With BLYP, we obtain for Ag4SrGe2 (#10) a density of states N(E) averaged over approximately EF ± 0.4 eV of 0.323 states/eV per atom. With PET-MAD-S 1.6 (machine-learned potential), we obtain for a neutral Pt-on-Rh antisite in Ca6RhPt (P-31c) (32-atom cell, from the pure elements) a defect formation enthalpy ΔHf of -1.37 eV. With HSE06, we obtain for the neutral In vacancy in Sn2InCu (#123) (32-site supercell, all Δμ = 0 relative to the elemental phases) (remark: doubtful: it includes the strain energy of another functional's geometry) a defect formation enthalpy ΔHf of 0.12 eV. Calculations on Ga4Mn (#229) with PBEsol yield an a-axis lattice constant of 5.517 Å. In experiments on it, a = 5.596 Å (cubic PtHg4 type, 300 K, powder X-ray diffraction). With PET-OMat-S (machine-learned potential), we obtain for Ti6Co7Al16 (Fm-3m) a formation enthalpy of -0.52 eV/atom. With BEEF-vdW, we obtain for neutral Zn on the Al site (next to 4 Ag, 3 Al and 5 Zn) in Al4Zn4Ag3 (#2) (33-site supercell, all Δμ = 0 relative to the elemental phases) (remark: doubtful: it includes the strain energy of another functional's geometry) a defect formation enthalpy ΔHf of -0.06 eV. Calculations on AlY3O (#221) with r2SCAN yield an a-axis lattice constant of 4.720 Å. With HSE06, we obtain for the ordered Hg0.25Zn0.75S(11-20) surface (#156) (7.7 Å slab) a computed bandgap of 2.88 eV. Calculations on neutral K on the Au site in Au3Na2KP2 (#166) (32-site supercell, all Δμ = 0 relative to the elemental phases) with r2SCAN (remark: doubtful) yield a defect formation enthalpy ΔHf of 1.47 eV. With PET-OMat-S (machine-learned potential), we obtain for neutral Al on the Cu site (site 2 of 2) in AlCu2Ag3 (#156) (24-site supercell, all Δμ = 0 relative to the elemental phases) a defect formation enthalpy ΔHf of -0.83 eV. With HSE06, we obtain for the IrY3(100) surface (#62) (7.2 Å slab) (remark: doubtful: it includes the strain energy of another functional's geometry) a surface formation energy of 1.25 J/m². With mTASK, we obtain for the CaAs2(010) surface (#62) (9.4 Å slab) a CBM depth below vacuum of 2.12 eV. With mBEEF, we obtain for Mg3InO (Pm-3m) a formation enthalpy of -1.05 eV/atom. Calculations on a Ge-for-Cu substitution in 2H delafossite CuYO2 (1 out of 8) with HISS (remark: doubtful) yield a computed largest energy gap near the Fermi level of 1.202 eV. Measurements on undoped CuYO2 (phase not stated) find an optical gap of 3.5 eV. With PBEsol, we obtain for the ZrScS(100) surface (#129) (5.4 Å slab) a density of states N(E) averaged over approximately EF ± 0.2 eV of 0.877 states/eV per atom. Calculations on a neutral Se-on-Mo antisite in MoCu3Se4 (P-43m) (32-atom cell, from the pure elements) with vdW-DF-cx (remark: doubtful: it includes the strain energy of another functional's geometry) yield a defect formation enthalpy ΔHf of 1.59 eV.